First-principles data

| formula | symmetry | system | functional | remark | result | measured |
|---|---|---|---|---|---|---|
| trigonal HfSi₃C₂Ge₂ | No. 156 | - | rev-vdW-DF2 | - | formation energy 0.06 eV per atom | - |
| rhombohedral MgMn₄S₆ | No. 148 | -3.6% (0001) biaxial strain | PBEsol | - | cell volume per atom 14.4 Å³ per atom | - |
| rock-salt tantalum carbide | No. 225 | -1% strain applied along the [111] axis | PBE | - | cell volume per atom 11.2 Å³ per atom | unstrained TaC (Fm-3m): volume 11.04 Å³/atom (diffraction) |
| β-cobalt | - | - | PBE | - | cell volume per atom 10.9 Å³ per atom | volume 11.17 Å³/atom (diffraction) |
| Ge2SeSO6 | Pm | - | PBEsol | - | crystal density 3.752 g/cm³; average nearest-neighbor distance ⟨dNN⟩ 1.714 angstrom; lattice constant a 4.554 angstrom; lattice constant b 5.360 angstrom; lattice parameter c 6.750 angstrom; conventional unit cell angle β 108.8 degrees | - |
| indium monosulfide | - | freestanding sheet, uniaxial strain of +0.8% in the sheet plane, transverse to the shortest primitive vector | HSE06+D3(BJ)-ATM | - | calculated minimum vertical band gap 2.880 eV | - |
| CdSiO3 | Cm | - | r2SCAN | doubtful: it includes the strain energy of another functional's geometry | formation energy -1.99 eV per atom | CdSiO3 (monoclinic, P21/c): formation enthalpy -1189 kJ/mol, or -2.465 eV/atom (298 K) |
| cubic Eu₁₂Co₆Sn | No. 204 | - | PBE+U | - | cell volume per atom 30.1 Å³ per atom | - |